Simulation summary

| crystal | symmetry | system | functional | remark | result | lab value |
|---|---|---|---|---|---|---|
| CsCl-type cobalt monoaluminide | - | - | DFT (r2SCAN) | - | mean atomic volume 11.2 A^3/atom | - |
| elemental silver (Ag) | Fm-3m | pressurized to 4 GPa | EAM (force field) | - | mean atomic volume 16.5 A^3/atom | Ag (Fm-3m) at ambient pressure: volume 17.06 Å³/atom (diffraction) |
| ScBN₂ | P-6m2 | - | DFT (LDA) | - | mean atomic volume 12.7 A^3/atom | - |
| InBP2 | R3m | -2% biaxial strain in the (0001) plane | DFT (LDA) | - | DOS near EF (about ±0.2 eV) 0.192 states/eV per atom; average vF 4.573 10⁵ m/s; strain-induced change in total energy 6.062 meV/atom; mean in-plane stress (negative in compression) -2.500 GPa | - |
| potassium sodium magnesium fluoride (KNaMgF₄) | I4mm | -3.6% biaxial (001) strain at constant perpendicular cell length | SevenNet-l3i5 (machine-learned potential) | - | strain-induced change in total energy 15.92 meV/atom; mean in-plane stress (negative in compression) -5.464 GPa | - |
| gallium scandium oxide (GaScO₃) | R-3 | - | DFT-PBE | - | calculated energy gap 4.33 eV | - |
| ReSTe | R3m | lattice fixed to that of WSTe | PBE+D3(BJ) | - | mean distance to the closest neighbouring atom 2.511 Å; avg. NN distance at the Re site (3 neighbors) 2.359 Å | - |
| thallium copper hafnium selenide (TlCu₃HfSe₄) | P-43m | - | MACE-MPA-0 (machine-learned potential) | - | lowest zone-center optical phonon frequency (negative if imaginary) 37.76 1/cm | - |
| Zr10AlCd6Sn | P-31m | - | SevenNet-l3i5 (machine-learned potential) | - | mean atomic volume 22.0 A^3/atom | - |
| hafnium zirconium oxide (Hf₃ZrO₈) | Cmmm | pressurized to 15 GPa | DFT (r2SCAN) | - | mean atomic volume 10.2 A^3/atom | - |
| orthorhombic platinum monosilicide | - | (001) plane strained biaxially by +1.5% | DFT-PBE | - | DOS near EF (about ±0.2 eV) 0.241 states/eV per atom; strain-induced change in total energy 5.343 meV/atom; mean in-plane stress (negative in compression) 3.640 GPa | - |
| copper gallium aluminum oxide (Cu₂GaAlO₄) | P-3m1 | - | SevenNet-l3i5+D3(BJ) (machine-learned potential) | - | Voigt–Reuss–Hill shear modulus 64.68 GPa; VRH-averaged elastic modulus E 172.2 GPa; second-order elastic constant C11 249.4 GPa; second-order elastic constant C12 79.95 GPa; second-order elastic constant C13 109.9 GPa; second-order elastic constant C33 542.2 GPa | - |
| Sr2TiPbO6 | Fm-3m | - | r²SCAN0 | - | calculated smallest valence-to-conduction band gap at the same k-point 4.220 eV | - |
| Mg₃Cd₃S₅Se | P3m1 | - | DFT-PBEsol | - | Debye temperature from elastic constants 249.5 K | - |
| Sn₃SiC₄ | P-43m | (001) plane strained biaxially by +1.5% | DFT-PBEsol | - | lowest zone-center optical phonon frequency (negative if imaginary) 136.8 1/cm; one-third of the trace of the high-frequency dielectric tensor 9.459; long-wavelength index of refraction (isotropic average) 3.075 | - |
| h-boron nitride | P6₃/mmc | - | HSE06@PBE | - | calculated energy gap 4.80 eV | band gap 6.4 eV (hexagonal, approximate) |
| Ga₄TeSe₂S | P3m1 | P3m1 ordering, 0% unlike pairs | PBE+D3(BJ) | - | calculated energy gap 0.36 eV | - |
| strontium hafnium lead oxide (Sr₂HfPbO₆) | Fm-3m | - | DFT (r2SCAN) | - | E_form -2.80 eV atom⁻¹ | - |
| Mn₃ZnMgLiO₈ | R3m | (0001) plane strained biaxially by -0.75% | SevenNet-l3i5 (machine-learned potential) | - | mean atomic volume 10.6 A^3/atom | - |
| PbFCl-type calcium hydride bromide | - | (001) plane strained biaxially by +1% | SevenNet-l3i5+D3(BJ) (machine-learned potential) | - | mean atomic volume 19.3 A^3/atom | unstrained CaHBr (P4/nmm): volume 19.62 Å³/atom (diffraction) |
| MoGeSi | Cmcm | shear strain of +1.12% between the [100] and [010] directions | DFT-PBEsol | - | DOS near EF (about ±0.2 eV) 0.123 states/eV per atom; strain-induced change in total energy 0.973 meV/atom; shearing stress (τ) 1.977 GPa | - |
| Sn₂SiS₄ | P2₁/c | +1.5% strain applied along the [010] axis | rev-vdW-DF2 | - | a-axis length 8.176 Å; lattice parameter b 8.373 Å; c-axis lattice parameter 11.13 Å; theoretical density 3.847 g/cm³; mean distance to the closest neighbouring atom 2.303 Å; distance from tin to the closest atom in its first coordination shell 2.714 Å | unstrained Sn2SiS4 (monoclinic, P21/c): density 3.869 g/cm³ (X-ray density) |
| Mn3Co3Pt2 | P4mm | -2% biaxial strain in the (001) plane | DFT-PBE | not the ground state | mean atomic volume 13.1 A^3/atom | - |
| NiCr3O7 | R-3 | - | PBE+U | - | E_form -1.79 eV atom⁻¹ | - |
| WGeSi | Amm2 | - | DFT-PBE | - | a-axis length 9.308 Å; lattice parameter b 4.651 Å; c-axis lattice parameter 8.069 Å; theoretical density 10.82 g/cm³; mean distance to the closest neighbouring atom 2.638 Å | - |
| rubidium cadmium trifluoride (RbCdF₃) | Pm-3m | lattice fixed to that of CsCdF₃ | GW (G0W0@PBE) | - | calculated smallest valence-to-conduction band gap at the same k-point 7.133 eV | - |
| TiHfS₂Se₂ | - | isolated sheet, uniaxial strain of +1.5% parallel to the shortest primitive vector | PW91 | - | VBM depth below vacuum 5.66 eV | - |
| stannite-type copper zinc tin sulfide | - | (100) plane strained biaxially by +2.4% | DFT (r2SCAN) | - | strain-induced change in total energy 5.445 meV/atom; mean in-plane stress (negative in compression) 1.882 GPa | - |
| RuNiAl2 | P4/mmm | - | RPBE | - | mean atomic volume 13.2 A^3/atom | - |
| InGa2AlO6 | Cm | +1.6% biaxial strain in the (001) plane | DFT-PBE | - | CBM effective mass 0.25 mₑ | - |
| niobium vanadium nitride (Nb₃V₂N₅) | I4/mmm | (001) plane strained biaxially by -1.5% | DFT-PBEsol | - | DOS near EF (about ±0.2 eV) 0.646 states/eV per atom; spin polarization around the Fermi energy 18.55 %; maximum atom-resolved spin moment 0.741 μB; strain-induced change in total energy 10.07 meV/atom; mean in-plane stress (negative in compression) -11.11 GPa | - |
| RbYCr2O6 | P4/mmm | - | PET-OMat-S (machine-learned potential) | - | mean atomic volume 11.6 A^3/atom | - |